DFT results

At the PBEsol level, BaH2Cu3V2O10 (space group C2/m) (+1% biaxial strain in the (010) plane) shows an atomic volume of 11.6 A^3/atom. In the lab, unstrained BaH2Cu3V2O10 (C2/m) shows a volume of 11.64 Å³/atom (diffraction).